Computed values

At the PBE+D3(BJ) level, the (0001) surface plane of Cu3Sn [P63/mmc, no. 194] (8.5 Å film) (remark: doubtful: it includes the strain energy of another functional's geometry) shows a surface energy of 1.51 J/m². At the PBE+D3 level, the (010) surface plane of Li2ZnGeO4 [C2/m, no. 12] (5.8 Å film) (remark: doubtful: it includes the strain energy of another functional's geometry) shows a surface energy of 1.61 J/m². At the revTPSS level, the Sn_Si defect in PdSi [P213, no. 198] (1 in 16) (remark: doubtful: it includes the strain energy of another functional's geometry) shows a substitution energy of 0.35 eV. At the DFT-PBE level, Ni3Ga4 [C2/m] shows a volume of 14.8 Å³ per atom. Experiment gives Ni3Ga4 (Ia-3d) a volume of 13.27 Å³/atom (diffraction). According to DFT-PBE, the (001) surface plane of Ta3Ge5Si [C2, no. 5] (20.3 Å film) has a work function of 4.43 eV. According to CHGNet 0.3.0 (machine-learned potential), the (11-20) surface of L11 CoPt [R-3m] (9.3 Å film) has a surface energy of 1.32 J/m². According to DFT-PBEsol, a (0001)-oriented film of Ag2Cu (about 13 Å thick ({111} on the underlying cubic axes)) has a lattice constant a of 2.798 Å, a mean distance to the nearest neighbour of 2.657 Å and a height between the outermost atoms of 10.83 Å. At the DFT-PBEsol level, CaSn [Cmcm, no. 63] shows a lattice constant a of 4.739 Å, a lattice constant b of 11.45 Å, a lattice constant c of 4.330 Å, a density of 4.488 g/cm³, a mean distance to the nearest neighbour of 3.063 Å and a shortest distance between two atoms of 2.912 Å. In the lab, it shows a = 4.81, b = 11.54, c = 4.35 Å (base-centered orthorhombic Cmcm, single crystal, single-crystal X-ray diffraction, on the paper's own axes).